First-principles data

Calculations on Cd2SeTe in R3m (+2% biaxial strain in the (0001) plane, other dimensions held) with Stillinger-Weber (force field) yield a min. optical phonon freq. at Γ (imag. as negative) of 61.88 1/cm.
With HSE06+D4, we obtain for a sheet of Bi2Te3 (+1.5% biaxial strain in its plane) a theoretical lowest direct band-gap energy E$_{dir}$ of 1.718 eV.
Calculations on a nanosheet of TiSeTe with PET-OMAD-S (machine-learned potential) (remark: without LO-TO splitting) yield a maximum zone-center phonon frequency (no LO-TO splitting) of 286 1/cm.
Calculations on monoclinic AlGeSiO$_{6}$ in P2, monoclinic (+1.6% (001) biaxial strain) with LDA yield a longest Ge bond length in the first coordination shell of 1.752 Å and a lattice strain Δd/d$_{0}$ of the (001) planes of -2.355 %.
Calculations on trigonal InGaSb$_{2}$ in P3m1, trigonal with PET-OMAD-S (machine-learned potential) yield an E$_{f}$ of -0.1 eV/atom.
Calculations on TaNbMoSi₆ in P222₁ (P2221-ordered, unlike-pair fraction 100%) with PBE yield a cell volume per atom of 14 Å3/atom.
Measurements on GeTe (Fm-3m) find a volume of 27.27 Å³/atom (diffraction). With PET-OMAD-S (machine-learned potential), we obtain for cubic GeTe in Fm$\bar{3}$m, cubic a cell volume per atom of 26 Å3/atom.
Calculations on InTe in Pm-3m with r²SCAN yield a mean Fermi speed of 7.747 10⁵ m/s.
With LDA (VWN), we obtain for Hf2SnO6 in P-3m1 an effective mass of electrons of 0.60 m_e.
Calculations on monoclinic AlBP$_{2}$ in C2/m, monoclinic (+2% [010] uniaxial strain, lateral dimensions fixed) with rev-vdW-DF2 yield an average nearest-neighbor distance ⟨d$_{NN}$⟩ of 2.047 Å, a shortest B nearest-neighbour distance of 1.769 Å and a longest B bond length in the first coordination shell of 2.135 Å.
With r²SCAN, we obtain for tetragonal MoLa$_{2}$O$_{6}$ in I$\bar{4}$2m, tetragonal (remark: doubtful: it includes the strain energy of another functional's geometry) an E$_{f}$ of -3.2 eV/atom.
With PBEsol, we obtain for SrAl4 in I4/mmm (+1.5% biaxial strain in the (110) plane) a cell volume per atom of 22 Å3/atom.
Calculations on rhombohedral NbTaNa$_{2}$O$_{6}$ in R3, rhombohedral with PBE (remark: doubtful) yield a directionally averaged hole effective mass (harmonic mean) of 3.247 m_e.
Calculations on CsGaOSe in Pmm2 (at 1 GPa) with LDA yield a cell volume per atom of 24 Å3/atom.
Calculations on orthorhombic SnGeO$_{4}$ in Cmmm, orthorhombic with PET-OMat-S+D3(BJ) (machine-learned potential) yield a bulk modulus K of 197 GPa.
Calculations on Sb2As2Se3Te3 in Pm (-1.2% uniaxial strain along [100]) with HSE06@PBE (remark: doubtful: the step to a band edge, which was taken from another method's bands, may not hold here) yield a theoretical energy gap of 0.5 eV.
Calculations on AlNO4 in P3221 with PBEsol yield a v$_{t}$ (polycrystal) of 3.517 km s⁻¹ and a Debye temperature derived from elastic moduli of 545.8 K.
With PBE, we obtain for orthorhombic Ti$_{2}$SrCaO$_{6}$ in Pmm2, orthorhombic (-1% (001) biaxial strain) (remark: doubtful) a directionally averaged hole effective mass (harmonic mean) of 1.384 m_e.
Calculations on hexagonal CuLi$_{4}$AsF$_{3}$ in P6/mmm, hexagonal with PET-OMat-S (machine-learned potential) yield a cell volume per atom of 13 Å3/atom.
With r²SCAN, we obtain for BaMn2P2 in I4/mmm a net magnetization of 0.7 μB per atom.
Calculations on orthorhombic MnRuS$_{4}$ in Cmmm, orthorhombic with LDA (remark: not the ground state) yield a theoretical energy gap of 0.0 eV.
Calculations on rhombohedral Zn$_{2}$SeTe in R3m, rhombohedral with CHGNet 0.3.0 (machine-learned potential) yield a cell volume per atom of 27 Å3/atom.
With LDA (VWN), we obtain for InWO3 in Pm-3m (started as R-3c) (remark: doubtful: it includes the strain energy of another functional's geometry) an energy per atom referenced to the Pm$\bar{3}$m structure of -1.65 meV per atom.
Calculations on BiSeBr in Pnma (on the lattice of BiSeI) with LDA yield a directionally averaged hole effective mass (harmonic mean) of 1.028 m_e.
With PBEsol, we obtain for KSbP2 in Fd-3m (remark: without LO-TO splitting) a maximum zone-center phonon frequency (no LO-TO splitting) of 345 1/cm.
Calculations on Sn2GeSiO8 in Cmmm with MACE-MPA-0 (machine-learned potential) yield a cell volume per atom of 11 Å3/atom.
In the lab, LiTaO3 (R3c) shows a smallest direct gap of 4.9 eV (298 K). Calculations on LiTaO3 in Pm-3m with GW (G0W0@PBE) yield a theoretical lowest direct band-gap energy E$_{dir}$ of 4.575 eV.
With PBE+D3, we obtain for trigonal AlGaAs$_{2}$ in P3m1, trigonal a theoretical lowest direct band-gap energy E$_{dir}$ of 0.650 eV.
Calculations on MnPtCuNi5 in Pmmm with SevenNet-0 (machine-learned potential) (remark: without LO-TO splitting) yield a maximum zone-center phonon frequency (no LO-TO splitting) of 251 1/cm.
With PBE, we obtain for monoclinic Sn$_{2}$Ni$_{3}$Sb$_{2}$ in C2/m, monoclinic a D(E) averaged from about 0.2 eV below to about 0.2 eV above E$_{F}$ of 0.448 states/eV per atom.
Calculations on tetragonal VHfN$_{2}$ in P4/mmm, tetragonal with PBE (remark: not the ground state) yield a cell volume per atom of 11 Å3/atom.
With PBEsol, we obtain for tetragonal Sn$_{2}$LaKO$_{6}$ in P4/mmm, tetragonal (at 5 GPa) a cell volume per atom of 13 Å3/atom.